compound	space group	system	theory	remark	result	lab value
tetragonal As1 Na1 Zn1	No. 129	-	r2SCAN meta-GGA	-	lattice thermal conductivity along the a axis at 300 K from the Boltzmann transport equation with r2SCAN 3.09 W m⁻¹ K⁻¹; r2SCAN lattice thermal conductivity κL in the b direction at 300 K from the phonon Boltzmann equation 3.09 W m⁻¹ K⁻¹; lattice thermal conductivity along the c axis at 300 K (BTE, r2SCAN) 1.70 W m⁻¹ K⁻¹; mean free path above which phonons carry half of the heat at 300 K (Boltzmann transport, r²SCAN) 7.9 nm; direction-averaged phonon thermal conductivity of the isotopically pure crystal at 300 K from the Boltzmann transport equation with r2SCAN 2.64 W m⁻¹ K⁻¹; 4-phonon to total scattering rate ratio τ_4ph⁻¹/τ_tot⁻¹ for heat-carrying modes at 300 K (r2SCAN) 11.1 %	-
BiSe2	C2/m	-	r2SCAN+D4	-	magnetization M 0.00 Bohr magnetons per atom	-
orthorhombic Ba1 Ca1 Mg1 Sb2	No. 36	-	r2SCAN+rVV10	-	formation energy from the elements -1.16 eV/atom	-
tetragonal Ag2 Be1 Si1 Te4	No. 82	temperature: 300	DFT (PBEsol)	-	lattice thermal conductivity along the most conductive direction at 300 K from the Boltzmann transport equation with PBEsol 2.29 W m⁻¹ K⁻¹; directionally averaged isotopically pure lattice thermal conductivity κ_lat at 300 K from the Boltzmann transport equation with the PBEsol functional 2.18 W m⁻¹ K⁻¹; PBEsol-BTE ratio of four-phonon to total scattering for heat-transporting modes at T = 300 K 21.3 %; MFP above which phonons contribute half of κL at 300 K from the Boltzmann transport equation with PBEsol 61.9 nm; phonon thermal conductivity in the a direction at 300 K from the BTE with PBEsol force constants 2.29 W m⁻¹ K⁻¹; κL along b at 300 K (BTE, PBEsol) 2.29 W m⁻¹ K⁻¹	-
triclinic Na4 Ni1 O4	No. 2	-	r2SCAN+U	-	theoretical density 2.95 g/cm³; signed distance to the hull of all other phases (positive above) 52 meV atom⁻¹	-
DyNbO4	I41/amd	-	r2SCAN meta-GGA	-	bulk elastic modulus 141 GPa	-
monoclinic Mo1 O4 Sr1	No. 12	-	G0W0 from r2SCAN (with r2SCAN's spin-orbit coupling added)	-	theoretical min. direct gap (G0W0, incl. SOC) 7.28 eV; theoretical ΔEg (direct minus fundamental, SOC-corrected G0W0) 0.00 eV	-
trigonal Ba3 O9 Ta2 Zn1	No. 164	-	r2SCAN meta-GGA	-	theoretical band gap 3.97 eV	-
monoclinic As3 Ge1 In1 Zn1	No. 8	-	Meep, on r2SCAN	-	wire grid polarizer contrast ratio at 193 nm 17.0 dB; transmission of the wire grid at 193 nm 32 %	-
Nb2Ni3Se8	Pbam	temperature: 300, bands: hse06, carriers: electrons, doping: 19	perturbation theory (r2SCAN)	-	optical dielectric constant (AMSET input) 16.4	-
tetragonal Be1 Hg4 S5	No. 82	-	r2SCAN+rVV10	-	magnetization M 0.00 Bohr magnetons per atom	-
triclinic Fe8 O9	No. 2	-	Boltzmann equation in r2SCAN+U	without scattering by spins	ratio of maximum to minimum directional lattice thermal conductivity at 300 K from the Boltzmann transport equation with r2SCAN+U 1.17; κ_lat along the lowest-conductivity axis (T = 300 K, BTE, r²SCAN+U) 3.77 W m⁻¹ K⁻¹; isotropically averaged lattice contribution to the thermal conductivity at 300 K (DFT+U, r2SCAN functional) 4.10 W m⁻¹ K⁻¹	-
orthorhombic Ca3 Hg1 O4	No. 59	-	HSE06 hybrid DFT	-	formation energy from the elements -2.25 eV/atom	-
orthorhombic Ge1 O8 Si3	No. 71	-	r2SCAN meta-GGA	-	magnetization M 0.00 Bohr magnetons per atom	-
hexagonal In1 N2 Sc3	No. 194	-	Boltzmann equation in the hybrid HSE06	without scattering by electrons; metallic, and in good metals electrons carry most of the heat; the lattice part leaves out scattering by electrons, so may be too high	r²SCAN Wiedemann-Franz electronic thermal conductivity κel at 300 K 41.00 W m⁻¹ K⁻¹; ratio of largest to smallest principal lattice thermal conductivity at 300 K from the phonon Boltzmann equation at the HSE06 level 2.18; phonon thermal conductivity κph in the direction where it is lowest, from the Boltzmann equation with HSE06 at 300 K 7.75 W m⁻¹ K⁻¹; direction-averaged lattice thermal conductivity κ_lat at 300 K from the HSE06 phonon BTE 13.85 W m⁻¹ K⁻¹	-
hexagonal Cs1 Dy1 S2	No. 194	-	GW (G0W0 from r2SCAN)	4f levels left out	theoretical band gap 3.87 eV	-
orthorhombic Cs3 K1 S4	No. 25	-	r2SCAN+rVV10	-	theoretical density 2.98 g/cm³; signed distance to the hull of all other phases (positive above) 34 meV atom⁻¹; E_coh 3.06 eV/atom	-
Ca3Au	Pnma	-	G0W0 from r2SCAN	-	G0W0 electron lifetime at 2 eV 3.4 fs; mean free path for inelastic scattering of 2 eV electrons at the G0W0 level 0.5 nm; mean free path for inelastic scattering of 5 eV electrons at the G0W0 level 0.13 nm; τh at 2 eV (G₀W₀) 1.9 fs; hole λ_inel (2 eV, G₀W₀) 0.6 nm	-
tetragonal Be1 Te4 Zn3	No. 121	-	r2SCAN0	-	optical dielectric constant 6.78; lowest zone-center optical phonon frequency 66 cm^-1; highest optical phonon frequency for q → 0 including the nonanalytic term 452 cm^-1	-
monoclinic S1 Sn2 Te1	No. 11	(100) slab	r2SCAN+rVV10	perhaps lowered by a distortion	surface energy σ 0.39 J m-2	-
orthorhombic Cs1 Gd1 S4 Si1	No. 19	-	r2SCAN meta-GGA	-	volume 27.6 Å3/atom	volume 27.00 Å³/atom (diffraction)
tetragonal CsN3	No. 140	-	r2SCANh	-	theoretical direct band gap 5.41 eV; theoretical density 3.33 g/cm³; signed distance to the hull of all other phases (positive above) -10 meV atom⁻¹	density 3.5 g/cm³ (approximate)
hexagonal S1 Ti1	No. 187	-	r2SCAN meta-GGA	-	volume 14.9 Å3/atom	S1 Ti1 (R-3m): volume 14.86 Å³/atom (diffraction)
L12 MgAg3	-	-	r2SCAN meta-GGA	-	λ⟨ω²⟩ (r2SCAN) 53 meV²; logarithmic average phonon frequency ω_log in r2SCAN 12.8 meV	-